Calculated properties

Cu3Sn (space group P6_3/mmc); r2SCAN, Reuss's bound at 300 K; Reuss bulk modulus at 300 K by r2SCAN 111.5 GPa [experiment: Cu3Sn (Pmmn): bulk modulus = 113.8 GPa (ultrasonic pulse-echo)]
GaRuO4 (space group P2_1/c); r2SCAN, Reuss's bound at 300 K; Reuss bulk modulus at 300 K by r2SCAN 213.1 GPa
ZrTi4C5 (space group R-3m); r2SCAN, Reuss's bound at 300 K; Reuss bulk modulus at 300 K by r2SCAN 243.7 GPa
ZrSn3O8 (space group Pmn2_1); r2SCAN, Reuss's bound at 300 K; Reuss bulk modulus at 300 K by r2SCAN 198.0 GPa
FeAl4N5 (space group I-4); r2SCAN, Reuss's bound at 300 K; Reuss bulk modulus at 300 K by r2SCAN 198.1 GPa
ZnAl2S4 (space group I-4); r2SCAN, Reuss's bound at 300 K; Reuss bulk modulus at 300 K by r2SCAN 50.3 GPa
ZnCo2O4 (space group P4122); r2SCAN, Reuss's bound at 300 K; Reuss bulk modulus at 300 K by r2SCAN 201.5 GPa
B21O24N5 (space group C2); r2SCAN, Reuss's bound at 300 K; Reuss bulk modulus at 300 K by r2SCAN 1.2 GPa